| compound | symmetry | case | method | remark | result | observed |
|---|---|---|---|---|---|---|
| SrBaRhO4 | I4mm | +2.4% biaxial strain in the (001) plane | DFT-PBEsol | - | calculated band-gap energy 0.00 eV | - |
| Sb2Se2Te | - | ultrathin sheet, +1.5% biaxial strain in its plane | DFT-r2SCAN | without LO-TO splitting | highest Γ-point phonon frequency 190 1/cm | - |
| L12 FeNi3 | - | -4.5% biaxial strain in the (001) plane, other dimensions held | DFT (LDA) | doubtful: it includes the strain energy of another functional's geometry | energy relative to the unstrained structure -40.65 meV/atom | - |
| Pt3FePd4 | No. 139 | - | DFT-PBEsol | - | ρ_calc 15.31 g/cm3; ⟨d_NN⟩ 2.735 angstrom; lattice parameter a 5.471 angstrom; cell length c 7.733 angstrom; average distance from the Pd site to its 12 nearest neighbors 2.735 angstrom | - |
| BiAuAsBr | No. 160 | +1.6% uniaxial strain along [1-100] | PBE+D3(BJ) | - | cell length c 19.87 angstrom; ρ_calc 8.599 g/cm3; ⟨d_NN⟩ 2.815 angstrom; minimum first-shell distance around Bi 2.937 angstrom; longest Bi–X distance (X = first-shell neighbor) 3.340 angstrom; mean lateral strain ε_lat -0.682 % | - |
| AlIn2BP4 | No. 8 | - | PBE+D3(BJ) | - | calculated band-gap energy 0.27 eV | - |
| ordered AlSb0.25As0.75 | No. 215 | +1.5% biaxial strain in the (001) plane | GFN1-xTB (tight binding) | - | energy relative to the unstrained structure 2.130 meV/atom; average of the two in-plane principal stresses (tension taken as positive) 0.972 GPa | - |
| GaAl4Sb5 | Imm2 | +0.75% biaxial strain in the (100) plane | HSE06@PBE | doubtful: the k-mesh, or the interpolation on it, may be too coarse | calculated minimum direct band gap 1.691 eV | Al0.8Ga0.2Sb (alloy, F-43m): band gap 1.49 eV (300 K, cast ingot, p-type 8.6e17 to 2.8e18 cm-3, optical) |
| CdO | F-43m | - | DFT-r2SCAN | - | heat of formation -1.17 eV atom⁻¹ | CdO (Fm-3m): formation enthalpy -258.4 kJ/mol (298 K, Kubaschewski thermochemical tables) |
| VLiSe2 | No. 166 | - | DFT-PBEsol | - | lattice parameter a 3.645 angstrom; cell length c 18.72 angstrom; ρ_calc 4.993 g/cm3; ⟨d_NN⟩ 2.585 angstrom; minimum first-shell distance around Li 2.694 angstrom; longest Li–X distance (X = first-shell neighbor) 2.694 angstrom | - |
| Sc2GaAlO6 | P-6m2 | -3.6% biaxial strain in the (0001) plane | DFT-HSE06 | - | calculated minimum direct band gap 5.259 eV | - |
| WZrN | No. 8 | - | DFT (LDA) | - | heat of formation -1.06 eV atom⁻¹ | - |
| ordered Hf0.5Zr0.5O2 | No. 65 | +4.5% shear strain between [100] and [010] | DFT-PBE | - | ⟨d_NN⟩ 2.101 angstrom; minimum first-shell distance around Hf 2.097 angstrom; longest Hf–X distance (X = first-shell neighbor) 2.100 angstrom | - |
| Sb3BiSe2Te4 | - | ultrathin sheet | DFT-PBE | - | ⟨d_NN⟩ 3.002 angstrom; geometric thickness (center to center of the outermost atoms) 7.168 angstrom; lattice parameter a 4.257 angstrom; cell length b 7.382 angstrom; average distance from the Bi site to its 6 nearest neighbors 3.076 angstrom | - |
| Pb4SSe3 | I4/mmm | +2.25% uniaxial strain along [001], other dimensions held | DFT-PBEsol | - | calculated minimum direct band gap 0.184 eV | - |
| ordered Cd0.5Mg0.5SnO3 | No. 146 | +2.4% biaxial strain in the (11-20) plane | DFT-HSE06 | - | calculated minimum direct band gap 3.054 eV | - |
| Zr3HfC3N | No. 160 | +0.8% biaxial strain in the (11-20) plane | DFT-PBEsol | - | perpendicular strain ε_⊥ along the (11-20) normal -0.401 % | - |
| yttrium niobate (YNbO4) | No. 115 | - | DFT-PBEsol | doubtful | CBM effective mass 0.59 m0 | - |
| Ca2SnSb | Amm2 | +0.8% biaxial strain in the (010) plane | MACE-MPA-0 (machine-learned potential) | - | atomic volume 30.4 Å³/atom | - |
| ordered Mg0.5Zn0.5O | No. 31 | +2% uniaxial strain along [010] | DFT-PBE | - | longest O–X distance (X = first-shell neighbor) 2.057 angstrom; mean lateral strain ε_lat -0.723 % | - |
| AlVAg2O4 | No. 74 | - | PBE+U | - | total magnetic moment per atom 0.00 Bohr magnetons per atom | - |
| Co3IrSi4 | No. 146 | +1.5% shear strain between [0001] and [1-100] | MACE-MPA-0 (machine-learned potential) | - | energy relative to the unstrained structure 0.943 meV/atom; σ_shear 1.761 GPa | - |
| MnCd2MgS4 | No. 6 | +5.4% shear strain between [100] and [001] | DFT-PBE | - | total magnetic moment per atom 0.62 Bohr magnetons per atom | - |
| VTaO4 | Pnc2 | - | DFT-PBE | doubtful: it includes the strain energy of another functional's geometry | heat of formation -2.73 eV atom⁻¹ | - |
| CdPtF6 | R-3m | - | GLLB-SC | - | calculated band-gap energy 4.25 eV | - |
| ordered Ba0.5Sr0.5ZrO3 | No. 6 | - | MACE-MPA-0 (machine-learned potential) | - | heat of formation -3.37 eV atom⁻¹ | - |
| Nb3Cr2N5 | No. 187 | - | DFT (LDA) | - | heat of formation -1.21 eV atom⁻¹ | - |
| CuMn7C2 | P4/mmm | - | PET-OMat-S (machine-learned potential) | - | atomic volume 10.9 Å³/atom | - |
| InGaAl4N6 | P3m1 | - | DFT-PBEsol | - | CBM effective mass 0.30 m0 | - |
| silica (SiO2) | No. 139 | +0.5% biaxial strain in the (001) plane | non-SCC DFTB (tight binding) | - | atomic volume 16.8 Å³/atom | unstrained SiO2 (P3221): volume 12.54 Å³/atom (diffraction) |
| NbWCN | No. 6 | - | DFT-PBEsol | - | density of states N(E) averaged over approximately E_F ± 0.2 eV 0.510 states/eV per atom | - |
| ordered Hf0.5Zr0.25Ti0.25N | No. 10 | - | DFT-PBE | - | lattice parameter a 5.500 angstrom; cell length b 3.185 angstrom; cell length c 5.503 angstrom; ρ_calc 10.09 g/cm3; ⟨d_NN⟩ 2.234 angstrom; lattice angle β of the conventional cell 109.6 degrees | - |